First-principles data

At the r2SCAN level, AlZr<sub>3</sub>N<sub>2</sub> (No. 194) shows a V/N of 14.9 Å^3/atom.
According to r2SCAN, Na<sub>3</sub>Sn<sub>5</sub> (No. 139) has a V/N of 25.9 Å^3/atom.
At the r2SCAN level, MoMn2B4 (Immm) shows a V/N of 8.5 Å^3/atom.
According to r2SCAN, CuMg<sub>2</sub>InS<sub>4</sub> (No. 121) has a V/N of 22.0 Å^3/atom.
According to r2SCAN, ScMnSi (No. 189) has a V/N of 16.5 Å^3/atom.
According to r2SCAN+rVV10, Pb<sub>3</sub>Sn (No. 115) has a V/N of 39.5 Å^3/atom.
According to r2SCAN+rVV10, indium sulfide (No. 109) has a V/N of 29.8 Å^3/atom. In the lab, In2S3 (R-3c) shows a volume of 21.83 Å³/atom (diffraction).
At the r2SCAN level, V<sub>2</sub>Ru<sub>3</sub>Si (No. 65) shows a V/N of 13.0 Å^3/atom.
At the r2SCAN+rVV10 level, Ti<sub>4</sub>NiBi<sub>2</sub> (No. 140) shows a V/N of 19.1 Å^3/atom.
At the optB86b-vdW level, (NO<sub>2</sub>)PtF<sub>6</sub> (No. 65) shows a V/N of 13.1 Å^3/atom.
At the r2SCAN level, CaZn2 (P63/mmc) shows a V/N of 19.4 Å^3/atom.
According to r2SCAN, zirconium diarsenide (No. 62) has a V/N of 19.2 Å^3/atom. Measurements on it find a volume of 18.87 Å³/atom (diffraction).